{"formula": "RhGa3", "sg": "P42/mnm", "xc": "r2SCAN-L", "enthalpy of formation [eV per atom]": -0.38, "lab value": "formation enthalpy = -179.6 kJ/mol (powder, high-temperature direct synthesis calorimetry)"}
{"formula": "monoclinic WCl4", "sg": "C2/m", "xc": "AM05", "net spin moment [μ_B/atom]": 0.00}
{"formula": "orthorhombic MgTe2O5", "sg": "Pbcn", "xc": "RPBE", "high-frequency dielectric constant ε_∞": 4.20}
{"formula": "body-centered orthorhombic BeH2", "xc": "vdW-DF2", "calculated band gap E_g [eV]": 6.48}
{"formula": "hcp Lu", "xc": "PBE0", "isotropic modulus of rigidity [GPa]": 40.3, "polycrystalline elastic modulus E [GPa]": 95.0, "isotropic transverse contraction ratio": 0.178, "elastic stiffness coefficient c11 [GPa]": 103, "elastic stiffness coefficient c12 [GPa]": 34.0, "elastic stiffness coefficient c13 [GPa]": 11.3, "lab value": "shear modulus = 27.1 GPa, Young's modulus = 68.4 GPa (hcp, 300 K), Poisson's ratio = 0.261 (hcp, 300 K), C11 = 86.23 GPa (hcp, single crystal, 300 K, adiabatic), C12 = 32 GPa (single crystal), C13 = 28.3 GPa (hcp, single crystal, 77.2 K)"}
{"formula": "BaMnF4", "sg": "Cmc21", "xc": "B3LYP", "isotropic modulus of rigidity [GPa]": 22.7, "polycrystalline elastic modulus E [GPa]": 60.0, "isotropic transverse contraction ratio": 0.321, "elastic stiffness coefficient c11 [GPa]": 127, "elastic stiffness coefficient c12 [GPa]": 35.7, "elastic stiffness coefficient c13 [GPa]": 56.6}
{"formula": "B2 TiFe", "xc": "r2SCAN+rVV10", "lattice constant a [Å]": 2.930, "lab value": "a = 2.976 Å"}
{"formula": "cubic Cs2NaBiCl6", "sg": "Fm-3m", "case": "on the r2SCAN+rVV10 structure", "xc": "HSE", "calculated band gap E_g [eV]": 4.70, "lab value": "optical gap = 3.42 eV (UV-vis absorption)"}
{"formula": "monoclinic K3GdF6", "sg": "P21/c", "xc": "revPBE", "maximum Gamma-point phonon wavenumber with the LO-TO correction [cm^-1]": 421}
{"formula": "orthorhombic LaGaO3", "xc": "HSEsol", "high-frequency dielectric constant ε_∞": 4.38}
{"formula": "orthorhombic GdFeO3", "xc": "vdW-DF2", "remark": "in its own antiferromagnetic order", "net spin moment [μ_B/atom]": 0.00, "lab value": "saturation moment per atom = 0.0098 μB (orthoferrite, in a saturating field, weak ferromagnetic moment of canted antiferromagnet)"}
{"formula": "monoclinic CaCuP2O7", "sg": "P21/c", "xc": "HSE06+D3", "remark": "in its own antiferromagnetic order", "net spin moment [μ_B/atom]": 0.00}